Calculated properties

| compound | space group | functional | result | experiment |
|---|---|---|---|---|
| ThNiCu | P63/mmc, No. 194 | r2SCAN | enthalpy of formation -0.29 eV atom⁻¹ | - |
| KAcTe2 | P63/mmc | PBEsol | net spin moment 0.00 μB/atom | - |
| EuBeGe | P63/mmc, No. 194 | r2SCAN | maximum magnetic moment on an individual atom 6.75 Bohr magnetons; volume magnetization μ0M 1.35 T; magnitude of the spin polarization at the Fermi level 93 %; energy change from FM to the most stable non-FM ordering 33 meV per magnetic atom | - |
| AcRhO3 | Pnma, No. 62 | r2SCAN | calculated E_gap 0.69 eV | - |
| YPtCu4 | F-43m, No. 216 | r2SCAN | mean atomic volume 14.3 Å^3/atom | - |
| NaLi3Si4F20 | I41/a, No. 88 | r2SCAN | enthalpy of formation -3.33 eV atom⁻¹ | - |
| Mn3Al | Pm-3m, No. 221 | r2SCAN | net spin moment 0.00 μB/atom | - |
| NaSbSeS | Cc | r2SCAN | mean atomic volume 27.2 Å^3/atom | - |
| AgNiF4 | P21/c, No. 14 | HSE06 | enthalpy of formation -1.80 eV atom⁻¹ | - |
| W4Si8N16Se3 | Pc, No. 7 | HSE06 | calculated E_gap 1.88 eV | - |
| Cs2InGaTe4 | I-42m, No. 121 | r2SCAN | net spin moment 0.00 μB/atom | - |
| Au3Zn | I4/mcm, No. 140 | r2SCAN | mean atomic volume 16.7 Å^3/atom | Au3Zn (Cmce): volume 16.26 Å³/atom (diffraction) |
| CsBiInF7 | Amm2, No. 38 | HSE06 | calculated minimum direct band gap 5.77 eV; mass density 5.46 g/cc; energy above the lowest-energy combination of other phases 15 meV/atom | - |
| Sr2Pb(PO4)2 | R3m, No. 160 | r²SCAN+rVV10 | calculated E_gap 5.04 eV | - |
| CuTa3Se6 | P-62m, No. 189 | r2SCAN | mean atomic volume 24.1 Å^3/atom | - |
| potassium hexachlorotantalate(V) | P312, No. 149 | r²SCAN+rVV10 | net spin moment 0.00 μB/atom | - |
| Cs2CuPaSe4 | Fddd | r²SCAN+rVV10 | calculated E_gap 1.18 eV | - |
| RbAuF4 | I4/mcm | G0W0 with spin-orbit coupling | calculated E_gap 6.96 eV | - |
| LiDyO2 | Pnma | HSE06 | mass density 6.78 g/cc; energy above the lowest-energy combination of other phases -8 meV/atom | - |
| LiNb3O6 | Immm, No. 71 | r²SCAN+D4 | enthalpy of formation -2.74 eV atom⁻¹ | - |
| nickel dihydroxide | Pmn21, No. 31 | r2SCAN | maximal altermagnetic spin-splitting energy 0.39 eV; mean altermagnetic band splitting 0.060 eV; energy of the lowest non-altermagnetic order relative to the lowest altermagnetic order 7.3 meV per magnetic atom | - |
| NaScSnS4 | P4122, No. 91 | r2SCAN | mean atomic volume 23.4 Å^3/atom | - |
| Li2EuBO4 | I-42m, No. 121 | r2SCAN | mass density 5.42 g/cc; energy above the lowest-energy combination of other phases 94 meV/atom; cohesion energy 5.46 eV atom⁻¹ | - |
| CuCr(SO4)3 | R-3 | r2SCAN | calculated minimum direct band gap 0.49 eV | - |